B1 yttrium mononitride, (001)-plane biaxial strain: +1.5% / TASK / calculated band gap: 1.0 eV [measured: unstrained YN (Fm-3m): band gap 1.5 eV]
SrIr2Zn [#166] / r2SCAN+D3(BJ)-ATM / near-Fermi-level density of states (DOS, window half-width ≈ 0.2 eV): 0.743 states/eV per atom / mean Fermi velocity ⟨vF⟩: 2.779 10⁵ m/s
gallium (Ga) [#63], P = 6 GPa / PET-OMat-S (machine-learned potential) (remark: doubtful: it relaxed to a cell whose proportions differ from the given one's by over 8%) / cell volume per atom: 17 Å³ per atom [measured: Ga (Cmcm) at ambient pressure: volume 18.68 Å³/atom (257 K, diffraction)]
AlBP2 [#115], (001)-plane biaxial strain: -1% / PET-OMAD-S (machine-learned potential) / E_strained − E_unstrained: 1.795 meV atom⁻¹ / mean in-plane normal stress in the tension-positive convention: -1.887 GPa
1T-silicon ditelluride, (0001)-plane biaxial strain: -1.2% / r2SCAN+rVV10 / strain perpendicular to the (0001) plane: 0.768 %
WVN [#156] / SOGGA / cell volume per atom: 11 Å³ per atom
phase III potassium nitrate / HSE12s / calculated lowest direct band-gap energy E_dir: 5.639 eV
Pb7Ge9 [P3m1], on the lattice of Sn7Ge9 / r2SCAN+rVV10 / near-Fermi-level density of states (DOS, window half-width ≈ 0.4 eV): 0.208 states/eV per atom
ZnHgPb2O6 [#146] / PBEsol (remark: without LO-TO splitting) / highest Γ-point phonon frequency: 549 cm-1
HgZn3Se2Te2 [#156], +1.5% [11-20] uniaxial strain / r2SCAN / unit cell dimension a: 4.227 Å / c-axis length: 14.01 Å / calculated density: 6.139 g/cm3 / ⟨dNN⟩: 2.563 Å / shortest Te–neighbor distance in the first coordination shell: 2.616 Å / maximum distance from Te to its first-shell neighbors: 2.772 Å
Co2NiAl [#123], -1% [110] uniaxial strain / r2SCAN / net spin moment: 0.8 μ_B/atom
Ca2LaGaN [#123] / LDA / near-Fermi-level density of states (DOS, window half-width ≈ 0.2 eV): 0.998 states/eV per atom
TaPd2 [#71], -2.25% [001] uniaxial strain / HSE06 / cell volume per atom: 15 Å³ per atom [measured: unstrained TaPd2 (Immm): volume 15.36 Å³/atom (diffraction)]
Li2CdBr4 [#111] / PBEsol / formation energy per atom: -1.3 eV per atom
Al3W2V [#123], lattice fixed to that of Ta3W2V / HSE06 (remark: without LO-TO splitting) / highest Γ-point phonon frequency: 378 cm-1
Zn5Cu4 [#139], P = 12 GPa / PBEsol / lowest optical phonon frequency at Γ (imaginary shown as negative): 122.4 cm-1
Pt3Si [#221] / PBEsol (remark: without LO-TO splitting) / highest Γ-point phonon frequency: 198 cm-1
tantalum trialuminide (TaAl3) [#221] / SevenNet-l3i5 (machine-learned potential) (remark: without LO-TO splitting) / highest Γ-point phonon frequency: 306 cm-1
Ba2Zn2SiAl [#187], lattice fixed to that of Ba2Zn2SiSn / HSEsol / calculated band gap: 0.0 eV
AlInSbBi [#25], -2.4% (010) biaxial strain, out-of-plane dimension fixed / r2SCAN / calculated band gap: 0.2 eV
Ta2V3Ni [R-3m] / PBEsol / lowest optical phonon frequency at Γ (imaginary shown as negative): 131.5 cm-1 / phonon-induced electrical resistivity parallel to the basal plane at 300 K: 49.88 μΩ cm / phonon resistivity ρph parallel to c at T = 300 K: 52.65 μΩ cm / electron-phonon coupling strength λ: 0.597 / electronic mean free path ℓ at 300 K: 2.143 nm
tetragonal potassium niobium oxide, -1.5% [001] uniaxial strain / HSE06 (remark: without LO-TO splitting) / highest Γ-point phonon frequency: 635 cm-1 [measured: unstrained KNbO3 (orthorhombic perovskite, Amm2): highest zone-centre phonon 602 cm⁻¹ (ceramic, 300 K, Raman scattering)]
Sr2GaBiO6 [#12] / PBEsol / formation energy per atom: -2.1 eV per atom
CoCu5 [#123] / MACE-MPA-0 (machine-learned potential) (remark: without LO-TO splitting) / highest Γ-point phonon frequency: 231 cm-1
Rh2PdAuNi4Ge4 [#107], (001)-plane biaxial strain: +1.6% / PET-OMAD-S (machine-learned potential) / lowest optical phonon frequency at Γ (imaginary shown as negative): 64.84 cm-1
NiAg [#166] / EAM (force field) / elastic stiffness coefficient c44: 34.98 GPa / Poisson's ratio (Hill): 0.354 / aggregate compressional wave velocity VP: 4.180 km s⁻¹ / vt (polycrystal): 1.989 km s⁻¹ / Debye temperature ΘD from the average sound velocity: 273.3 K
CoAu2In2 [#156] / r2SCAN (remark: without LO-TO splitting) / highest Γ-point phonon frequency: 198 cm-1
Zr3MoSi2Ge2 [#25] / r2SCAN / cell volume per atom: 18 Å³ per atom
Sr2PtH4 [#139], (001)-plane biaxial strain: -1% / vdW-DF3-opt1 (remark: without LO-TO splitting) / highest Γ-point phonon frequency: 1986 cm-1
wurtzite zinc telluride [#186] / PET-OMat-S (machine-learned potential) / cell volume per atom: 30 Å³ per atom [measured: volume 27.59 Å³/atom (diffraction)]
CuAu-ordered CuInS2 [P-4m2], -0.5% biaxial strain in the (001) plane / HISS / calculated band gap: 1.8 eV [measured: unstrained CuInS2 (chalcopyrite): band gap 1.5 eV (direct, rounded value)]
Ba6SSe3Te2 [#12] / PBEsol / hole effective mass (harmonic mean over directions): 0.440 mₑ / Hill-averaged shear modulus GH: 21.16 GPa / Hill-averaged Young's modulus: 53.44 GPa / Poisson's ratio (Hill): 0.263 / aggregate compressional wave velocity VP: 3.598 km s⁻¹